Simulation summary

Ti3Ag [Pm-3n]
functional: LAK
formation enthalpy: 0.16 eV per atom

BaTiO3 [Amm2], -0.75% biaxial strain in the (010) plane
functional: HSE06
theoretical band gap: 3.42 eV
observed: unstrained BaTiO3 (P4mm): band gap = 3.55 eV (polycrystal, optical band gap)